Simulation summary

Within PET-MAD-S 1.6 (machine-learned potential), Li₂ZnSnSe₄ (I4̄) (under biaxial strain of -1% in the (001) plane) is found to have an average volume per atom of 25 Å³/atom. As measured, unstrained Li2ZnSnSe4 (Pc) has a volume of 24.45 Å³/atom (296 K, diffraction).

Within LDA (VWN), HfPtS2Se2 (Pm) is found to have a calculated smallest valence-to-conduction band gap at the same k-point of 0.630 eV.

PtNi₂ (I4/mmm) (under uniaxial strain of -0.8% in the [110] direction) was studied in PBE, where its avg. transverse strain εT equals 0.322 %.

WMoO6 (P21) was studied in WC (remark: doubtful), where its electron effective mass m* equals 0.58 mₑ.